## LaLuCu2O2Se2 in P4mm
r2SCAN+D4 results
minimum optical phonon frequency ω_min at the Γ point (imaginary modes negative): 51.42 cm-1
average high-frequency dielectric constant: 7.319
long-wavelength refractive index n∞ averaged over polarisation directions: 2.705

## Cd2 Zn1 in C2/m
GGA-PBEsol results
bulk modulus B0: 56 GPa

## F4 O2 Rb2 Te1 in C2/m
r2SCAN+D4 results
mean atomic volume: 16.6 Å³/atom

## HfNiCuSi2 in I-4m2
SevenNet-0 (machine-learned potential) results
Hill-averaged shear modulus GH: 36.97 GPa
Young's modulus (Voigt–Reuss–Hill average): 102.8 GPa
single-crystal elastic constant C11: 176.8 GPa
single-crystal elastic constant C12: 142.3 GPa
single-crystal elastic constant C13: 136.1 GPa
single-crystal elastic constant C33: 231.2 GPa

## Al2 S1 Se2 in I4_1md
r2SCAN meta-GGA results
calculated density: 2.961 g/cm³
lattice constant a: 6.984 Å
c: 11.22 Å
average distance from Al to its 4 nearest neighbors: 2.378 Å

## Cu1 La1 Pd1 Zn1 in R3m, -3.6% biaxial strain parallel to (11-20)
GGA-PBEsol results
remark: doubtful: two programs disagree under PBEsol
energy difference ΔE with respect to the unstrained lattice: 21.41 meV/atom

## Au1 Ga2 Mg4 Pt3 in C2, +2% biaxial strain parallel to (001)
HSE12s results
mean atomic volume: 18.2 Å³/atom

## C15b MgCu4Sn, +2% biaxial strain parallel to (001)
r2SCAN meta-GGA results
remark: without LO-TO splitting
highest phonon wavenumber at q = 0 (without LO–TO splitting): 296 cm-1

## 3R-MoS2 in R3m
PET-MAD-S 1.6+D3(BJ) (machine-learned potential) results
remark: without LO-TO splitting
highest phonon wavenumber at q = 0 (without LO–TO splitting): 439 cm-1
observed: MoS2 (P63/mmc): highest zone-centre phonon 470 cm⁻¹ (300 K, infrared reflectivity)

## Au2 Cu1 Pd6 Zn3 in Cmmm, external pressure of 10 GPa
GGA-PBEsol results
electronic DOS in a window of about ±0.4 eV centered on the Fermi energy: 0.284 states/eV per atom

## La2 O4 Zn1 in I4/mmm
GGA-PBEsol results
mean atomic volume: 14.3 Å³/atom

## hexagonal BN, -0.75% [1-100] uniaxial strain
GFN1-xTB (tight binding) results
mean atomic volume: 9.3 Å³/atom
observed: unstrained BN (P63/mmc): volume 9.04 Å³/atom (diffraction)